Computed values

Task: estimate the LDA result for ScIn2BN4 (Cm, #8).
Answer: directionally averaged hole effective mass (harmonic mean) 0.305 m0

Q: What does PET-OMat-S (machine-learned potential) give for CoScO3 (R-3c, #167)?
A: The volume is 9.7 Å3/atom.

Q: What does GFN1-xTB (tight binding) give for PbSiGe6 (Amm2, #38) (-0.8% uniaxial strain parallel to [010]) (remark: doubtful: the k-mesh, or the interpolation on it, may be too coarse)?
A: The density of states within about 0.2 eV of the Fermi energy is 0.064 states/eV per atom.

Q: What does r2SCAN give for CuGaSi (P-43m) (remark: doubtful: it includes the strain energy of another functional's geometry)?
A: The formation enthalpy is 0.12 eV per atom.

Q: What does PBE0@PBE give for PbSi5C6 (P31m, #157)?
A: The calculated E_gap is 3.74 eV.

Task: estimate the PBE result for yttrium scandate (P63/mmc, #194) (+1.6% uniaxial strain parallel to [1-100]).
Answer: mean transverse normal strain -0.529 %

Task: estimate the PBE result for Sn3S2Te (I4/mmm, #139).
Answer: formation enthalpy -0.31 eV per atom

Q: What does GFN1-xTB (tight binding) give for ordered In0.75Ga0.25N (Pm, #6) (under +1.5% shear between [001] and [010])?
A: The strain energy is 0.407 meV atom⁻¹ and the shear stress component is 0.536 GPa.

Task: estimate the MACE-MPA-0 (machine-learned potential) result for IrRhO4 (Cmmm, #65) (remark: without LO-TO splitting).
Answer: ω_max(Γ) 631 1/cm

Experiment gives CeO2 (Fm-3m) a volume of 13.19 Å³/atom (295 K, diffraction).
Task: estimate the r²SCAN+rVV10 result for ceria (CeO2) (Fm-3m).
Answer: volume 13.3 Å3/atom

Task: estimate the HSE06@PBE result for Al2Ga3InN6 (Cm, #8) (biaxially strained by +3% in the (001) plane).
Answer: calculated E_gap 3.04 eV

Experiment gives unstrained BaTiO3 (tetragonal perovskite) a band gap of 3.2 eV (approximate value).
Task: estimate the HSE06 result for rhombohedral BaTiO3 (R3m) (+3% biaxial strain in the (0001) plane).
Answer: calculated E_gap 4.20 eV

Q: What does SevenNet-0 (machine-learned potential) give for ordered Mg2Sn0.5Si0.5O4 (F-43m, #216) (remark: without LO-TO splitting)?
A: The ω_max(Γ) is 746 1/cm.

Task: estimate the TPSS result for WHfO5 (Pmn21, #31) (remark: doubtful: it includes the strain energy of another functional's geometry).
Answer: formation enthalpy -2.59 eV per atom

Task: estimate the PBE+D3 result for SiGe5N8 (R-3m) (+6.75% shear strain between [11-20] and [1-100]).
Answer: calculated E_gap 1.58 eV

Task: estimate the HSE06@PBE result for PdCs2I2F4 (C2/m, #12) (+1% uniaxial strain parallel to [010]).
Answer: calculated lowest direct bandgap 1.305 eV